Within PW91, monoclinic Ga₆P₂AsSb₃ (Pm) (-2.4% biaxial strain in the (001) plane) is found to have a V/N of 24.9 Å3/atom. Within CHGNet 0.3.0 (machine-learned potential), δ-TaN (Fm-3m) is found to have a V/N of 10.8 Å3/atom. Experimentally, TaN (P6/mmm) has a volume of 11.31 Å³/atom (diffraction).